ScCd3 (space group Fm-3m) (external pressure of 3 GPa) was studied in SevenNet-l3i5 (machine-learned potential), where its volume equals 20.4 Å³/atom. Measurements on ScCd3 (P63/mmc) at ambient pressure find a volume of 21.05 Å³/atom (diffraction).